Calculations on a (010)-oriented surface of Mn2Fe5 (space group No. 2) (10.6 Å film) with HSE12s yield a net spin moment of 3.36 μ_B/atom.
Calculations on a (100)-oriented surface of Y2Ge3N4O3 (space group No. 113) (7.8 Å film) with MACE-MPA-0 (machine-learned potential) yield a surface energy of 1.51 J/m².
With hybrid DFT (HSE06), we obtain for a (110)-oriented surface of BaY2Ag3 (space group No. 123) (7.9 Å film) an average DOS within approximately ±0.2 eV of the Fermi level of 0.881 states/eV per atom.
With DFT-PBEsol, we obtain for a (010)-oriented surface of NbVMo2B4 (space group No. 38) (4.7 Å film) a computed electronic band gap of 0.00 eV.
With DFT (LDA), we obtain for the Zr(Y) defect (14-fold site) in Y5Zn2Bi (space group No. 140) (1 in 20) an average DOS within approximately ±0.4 eV of the Fermi level of 1.031 states/eV per atom.
With r2SCAN+SOC, we obtain for a (010)-oriented surface of IrGaGe2 (space group No. 63) (12.8 Å film) a work function φ of 4.70 eV.
With DFT-PBEsol, we obtain for Al substituting for Ni in NiCr2O4 (space group I41/amd) (1 in 4) (remark: doubtful) a lattice constant a of 5.811 Å, a cell parameter along the c axis of 8.260 Å, a doped-site bond distance d_avg, averaged over the 4 nearest neighbours of 1.814 Å and a change in average atomic volume of 0.774 %.
When AgGaS2 (I-42d) is measured, the volume is 21.30 Å³/atom (diffraction). With DFT-PBEsol, we obtain for chalcopyrite silver gallium disulfide an atomic volume of 20.9 Å³/atom.
Calculations on the As(P) defect in CrPd5P (space group No. 123) (1 in 4) with TASK yield an average DOS within approximately ±0.4 eV of the Fermi level of 0.571 states/eV per atom, a degree of spin polarisation around EF of 62.08 %, a total spin magnetic moment of the cell of 15.28 μ_B and a maximum spin magnetic moment on a single atom of 3.830 μ_B.
Calculations on Sc8Si4Te3Se (space group No. 166) with DFT-PBEsol yield a single-crystal elastic constant C44 of 61.05 GPa, a frequency of the highest optical mode at Γ in the computed cell of 336.6 cm⁻¹, an E_mix (ref. Sc2SiTe and Sc2SiSe, both R-3m) of 12.53 meV per atom, a Hill-averaged Poisson ratio of 0.270, a longitudinal wave velocity of the polycrystalline aggregate of 5.399 km/s and a speed of sound (shear waves, polycrystal) of 3.033 km/s.
With DFT (r2SCAN), we obtain for the neutral Cd(Te) defect (next to 4 Cd and 2 Sn) in CdSn4Te5 (space group No. 139) (50-atom cell) an average DOS within approximately ±0.4 eV of the Fermi level of 0.186 states/eV per atom.
Calculations on Mo2O2Br3Cl5 (space group No. 1) with rev-vdW-DF2 yield an average electron effective mass of 1.25 m0.
With MS-PBEl, we obtain for the neutral V(Co) defect in Cr2Co (space group No. 139) (27-atom cell) an average DOS within approximately ±0.4 eV of the Fermi level of 0.873 states/eV per atom.
Calculations on a (110)-oriented surface of Ba2LaRhO6 (space group No. 225) (12.0 Å film) with BLYP (remark: doubtful: it includes the strain energy of another functional's geometry) yield a surface energy of 0.93 J/m².
With MS0, we obtain for CrB-type scandium monosilicide (space group No. 63) an average DOS within approximately ±0.4 eV of the Fermi level of 0.477 states/eV per atom.
Calculations on a sheet of rhombohedral CrCl3 (space group R-3) (1 layer) with DFT (LDA) yield a net spin moment of 0.75 μ_B/atom.
With r2SCAN+D3(BJ)+SOC, we obtain for Ba2AuSe (space group No. 63) an average DOS within approximately ±0.2 eV of the Fermi level of 0.534 states/eV per atom.
Calculations on a neutral S vacancy (site 4 of 7) in Ti2Mo2S7Te (space group P3m1) (36-atom cell) with HSE06+D3(BJ) yield an average DOS within approximately ±0.4 eV of the Fermi level of 0.256 states/eV per atom, a degree of spin polarisation around EF of 27.79 % and a maximum spin magnetic moment on a single atom of 0.539 μ_B.
Calculations on the P(Si) defect (site 1 of 2) in Sn3Ge2Si (space group No. 25) (1 in 4) with DFT (LDA) (remark: doubtful: it includes the strain energy of another functional's geometry) yield a substitution energy E_sub of 0.19 eV.
Calculations on a (11-20)-oriented surface of NiAgCu4Al2 (space group No. 160) (4.1 Å film) with SevenNet-0 (machine-learned potential) yield a surface energy of 1.18 J/m².
Calculations on a two-dimensional structure of Sn2GeS2Se4 with HISS yield a computed widest DOS gap near the Fermi level EF of 1.538 eV and a computed energy gap between occupied and unoccupied states of 1.538 eV.
With r2SCAN+D3(BJ), we obtain for the neutral V(Te) defect (next to 3 Sb) in BiSb2Te3 (space group No. 164) (48-atom cell) a mean outward relaxation of the nearest neighbours around the defect of -0.129 Å and a maximum atomic displacement in the host lattice of 0.164 Å.
With HSE12, we obtain for a (100)-oriented surface of YPd3Au4 (space group No. 139) (6.1 Å film) a computed electronic band gap of 0.00 eV.
With PBEsol+DMFT, we obtain for the Bi(Co) defect in delafossite PdCoO2 (space group No. 166) (14.3% Bi) a largest paramagnetic-state d-shell local moment at long times of 0.189 μ_B and a maximum instantaneous local moment of a d shell of 1.095 μ_B.
Calculations on a (11-20)-oriented surface of HgGa4P4Se (space group No. 160) (5.8 Å film) with HISS+SOC yield a computed lowest direct bandgap of 1.665 eV.
With DFT (r2SCAN), we obtain for RhPdZnAl (space group P4mm) a ΔHf of -0.83 eV/atom.
Calculations on MgMnBi2S4Br2 (space group No. 12) with r2SCAN+rVV10 (remark: not the ground state) yield a maximum spin magnetic moment on a single atom of 4.451 μ_B.
With DFT-PBEsol, we obtain for MgLaPd4In2 (space group No. 166) an average DOS within approximately ±0.2 eV of the Fermi level of 0.472 states/eV per atom.
Calculations on a (100)-oriented surface of Ti2Pt (space group No. 139) (11.0 Å film) with rev-vdW-DF2 yield an average DOS within approximately ±0.2 eV of the Fermi level of 0.937 states/eV per atom.
Calculations on the neutral V(Ni) defect in Mo3Ni (space group No. 223) (32-atom cell, Mo-rich) with DFT (LDA) (remark: doubtful: it includes the strain energy of another functional's geometry) yield an E_f of 3.27 eV.
Calculations on the neutral V(Sb) defect in Ti2FeCoSb2 (space group No. 122) (24-atom cell) with DFT-PBEsol yield an average DOS within approximately ±0.4 eV of the Fermi level of 0.605 states/eV per atom, a degree of spin polarisation around EF of 8.42 %, a total spin magnetic moment of the cell of 1.092 μ_B and a maximum spin magnetic moment on a single atom of 1.267 μ_B.
Calculations on a (010)-oriented surface of Cs2BeO2 (space group No. 12) (8.8 Å film) with hybrid DFT (HSE06) yield a CBM depth below vacuum of 0.93 eV.